{"formula": "PbTiO3", "sg": "Pm-3m", "case": "at 20 GPa", "experiment": "PbTiO3 (tetragonal perovskite, P4mm) at ambient pressure: Poisson's ratio 0.2; PbTiO3 (P4mm) at ambient pressure: Debye temperature 337 K (polycrystal, calorimetric, specific heat)", "xc": "r²SCAN", "Poisson's ratio (Hill average)": 0.294, "longitudinal speed of sound in a polycrystal [km/s]": 7.094, "transverse speed of sound in a polycrystal [km/s]": 3.830, "elastic Debye temperature [K]": 569.1}
{"formula": "rock salt yttrium antimonide", "xc": "GGA-PBEsol", "Poisson's ratio (Hill average)": 0.259, "longitudinal speed of sound in a polycrystal [km/s]": 4.353, "transverse speed of sound in a polycrystal [km/s]": 2.485, "elastic Debye temperature [K]": 268.7}
{"formula": "cubic cesium tin tribromide", "xc": "GGA-PBEsol", "Poisson's ratio (Hill average)": 0.317, "longitudinal speed of sound in a polycrystal [km/s]": 2.884, "transverse speed of sound in a polycrystal [km/s]": 1.492, "elastic Debye temperature [K]": 147.1}
{"formula": "cubic perovskite YAlO3", "sg": "Pm-3m", "experiment": "YAlO3 (Pnma): longitudinal speed of sound 8.127 km/s (isotropic value from measured K); YAlO3 (perovskite structure, Pnma): transverse speed of sound 4.57 km/s (polycrystal)", "xc": "GGA-PBE", "Poisson's ratio (Hill average)": 0.221, "longitudinal speed of sound in a polycrystal [km/s]": 8.479, "transverse speed of sound in a polycrystal [km/s]": 5.073, "elastic Debye temperature [K]": 769.7}
{"formula": "rock salt tin antimonide", "experiment": "SnSb (rhombohedral, incommensurately modulated superlattice, R-3m): Debye temperature 208 K (calorimetric, specific heat)", "xc": "LAK", "Poisson's ratio (Hill average)": 0.245, "longitudinal speed of sound in a polycrystal [km/s]": 3.548, "transverse speed of sound in a polycrystal [km/s]": 2.062, "elastic Debye temperature [K]": 216.5}
{"formula": "NaCl-type strontium telluride", "xc": "GGA-PBEsol", "Poisson's ratio (Hill average)": 0.246, "longitudinal speed of sound in a polycrystal [km/s]": 3.619, "transverse speed of sound in a polycrystal [km/s]": 2.100, "elastic Debye temperature [K]": 209.7}
{"formula": "magnesia (MgO)", "sg": "No. 225", "experiment": "Poisson's ratio 0.18 (cubic), longitudinal speed of sound 9.68 km/s (periclase, 298 K, isotropic average from elastic moduli), transverse speed of sound 6.04 km/s (rock salt, polycrystal), Debye temperature 945 K (300 K, from elastic constants)", "xc": "DFT-LDA", "Poisson's ratio (Hill average)": 0.190, "longitudinal speed of sound in a polycrystal [km/s]": 9.819, "transverse speed of sound in a polycrystal [km/s]": 6.075, "elastic Debye temperature [K]": 958.5}
{"formula": "lithium barium hydride (LiBaH3)", "sg": "No. 221", "xc": "LAK", "Poisson's ratio (Hill average)": 0.128, "longitudinal speed of sound in a polycrystal [km/s]": 5.018, "transverse speed of sound in a polycrystal [km/s]": 3.279, "elastic Debye temperature [K]": 451.1}